Within DFT (PBE), orthorhombic Nb2BeO4 (Pmc21) is found to have a density of 5.70 g cm⁻³, an E_hull (compound itself excluded from the hull) of 112 meV atom⁻¹ and a cohesive energy of 6.65 eV atom⁻¹.

Within DFT (r2SCAN), tetragonal BeCN2 (I-42d) (no spin) is found to have a density of 2.16 g cm⁻³ and a cohesive energy of 5.78 eV atom⁻¹.

orthorhombic yttrium borate (P212121) was studied in hybrid DFT (HSE06), where its calculated minimum direct energy gap equals 6.98 eV.

Within DFT (r2SCAN), tetragonal Pt2FeLi (P4/mmm) is found to have a maximum local magnetic moment of 3.44 Bohr magnetons, a net magnetization of 0.00 T, a spin polarization ratio at the Fermi energy (absolute value) of 0.0 % and a magnetic energy difference ΔE = E_other − EFM (lowest-energy other order) of -169 meV per magnetic atom.

cubic RhLaLi2 (Fm-3m) was studied in r2SCANh, where its magnetic moment equals 0.00 Bohr magnetons per atom.

monoclinic BiKGeS4 (P21/c) was studied in DD-RSH-CAM with spin-orbit coupling, where its calculated band gap Eg equals 2.64 eV.

tetragonal ReOs2S4Cl3 (I4/m) was studied in DFT (PBE), where its calculated band gap Eg equals 1.47 eV.

triclinic C2NS2Cl3 (P-1) was studied in r2SCAN+D4, where its V/N equals 20.8 Å³/atom. Experiment gives C2NS2Cl3 (P212121) a volume of 20.88 Å³/atom (173 K, diffraction).

hexagonal PaCsS3 (P63/mmc) was studied in hybrid DFT (HSE06), where its calculated minimum direct energy gap equals 2.10 eV and its calculated Eg (with SOC) equals 1.99 eV.

Within DFT (r2SCAN), tetragonal Cu2Mg7Y7La4 (P4mm) is found to have a maximum local magnetic moment of 0.28 Bohr magnetons, a net magnetization of 0.01 T and a spin polarization ratio at the Fermi energy (absolute value) of 5 %.

Within DFT (r2SCAN), rhombohedral Ta2O3 (R-3) is found to have a density of 10.00 g cm⁻³, an E_hull (compound itself excluded from the hull) of 17 meV atom⁻¹ and a cohesive energy of 7.48 eV atom⁻¹.

Within DFT (r2SCAN), rhombohedral Zr2CN (R-3m) is found to have a V/N of 12.6 Å³/atom.

Ba2Fe2O5 (I-42m) was studied in hybrid DFT (HSE06), where its calculated band gap Eg equals 3.01 eV.

RbClO4 (Pnma) was studied in DFT (r2SCAN), where its density equals 3.07 g cm⁻³, its E_hull (compound itself excluded from the hull) equals 18 meV atom⁻¹ and its cohesive energy equals 2.98 eV atom⁻¹. Experimentally, it has a density of 3.014 g/cm³ (orthorhombic, single crystal).

Within DFT (r2SCAN), hexagonal TiZr2 (P-62m) is found to have a density of 5.94 g cm⁻³, a cohesive energy of 5.29 eV atom⁻¹ and a DOS at EF of 0.83 per eV per atom.

monoclinic rhodium vanadate (P21) (gap: HSE06, wavelength: 589, thickness: 500) was studied in r2SCAN with independent particles and HSE06's gap, where its ε∞ (IPA) equals 11.25.

Within r2SCANh, monoclinic PtSiS (P21) is found to have a calculated band gap Eg of 1.63 eV.

Cu2SnBr3Cl3 (R3) was studied in hybrid DFT (HSE06), where its calculated band gap Eg equals 1.88 eV.

Within DFT (r2SCAN), double perovskite Mn2LaBaO6 is found to have a maximum local magnetic moment of 2.99 Bohr magnetons, a net magnetization of 0.69 T, a spin polarization ratio at the Fermi energy (absolute value) of 100 % and a magnetic energy difference ΔE = E_other − EFM (lowest-energy other order) of 19 meV per magnetic atom. Experiment gives Mn2LaBaO6 (P4/mmm) a saturation moment per atom of 0.6 μB (A-site ordered perovskite, tetragonal, in 5 T field, magnetization).

Within r2SCAN+rVV10, orthorhombic MnNi2Rb2Se4 (Fmmm) is found to have a maximum local magnetic moment of 3.58 Bohr magnetons, a net magnetization of 0.00 T and a magnetic energy difference ΔE = E_other − EFM (lowest-energy other order) of -9 meV per magnetic atom.

monoclinic V3Cr2Se6 (C2/m) was studied in DFT (r2SCAN), where its density equals 5.72 g cm⁻³, its E_hull (compound itself excluded from the hull) equals 27 meV atom⁻¹ and its cohesive energy equals 4.23 eV atom⁻¹.

Within r2SCAN0, rhombohedral GaPSO7 (R3) is found to have a calculated minimum direct energy gap of 8.68 eV, a density of 3.20 g cm⁻³ and an E_hull (compound itself excluded from the hull) of 52 meV atom⁻¹.

Within DFT (PBE), HfIr3 (Pm-3m) is found to have a bulk modulus B0 of 279 GPa. In experiments on it, the bulk modulus is 297.9 GPa (sound velocity).

monoclinic SnNdSb3 (C2/m) was studied in r2SCAN+rVV10 (remark: 4f levels left out), where its calculated band gap Eg equals 0.00 eV.

Tb2Cl5F (Pm) was studied in vdW-DF-cx, where its V/N equals 22.3 Å³/atom.

Within DFT (r2SCAN), RbAsF6 (R-3) is found to have a magnetic moment of 0.00 Bohr magnetons per atom.

Within r2SCAN+rVV10, rhombohedral SnTiS3 (R-3) is found to have a magnetic moment of 0.00 Bohr magnetons per atom.

Within DFT (r2SCAN), tetragonal Ti5SiBi2 (I4/mcm) is found to have a magnetic moment of 0.00 Bohr magnetons per atom.

tetragonal Cd3MgSe4 (I-42m) was studied in r2SCAN+rVV10, where its rigidity modulus equals 15 GPa and its modulus of elasticity equals 41 GPa.

Within r2SCAN+rVV10, yellow-phase cesium lead triiodide is found to have a V/N of 44.4 Å³/atom. Experimentally, it has a volume of 47.46 Å³/atom (295 K, diffraction).

orthorhombic AgTe3I (Pma2) was studied in hybrid DFT (HSE06), where its calculated band gap Eg equals 1.36 eV.

Within hybrid DFT (HSE06), tetragonal TiCaN2 (P4/nmm) is found to have a calculated band gap Eg of 1.91 eV.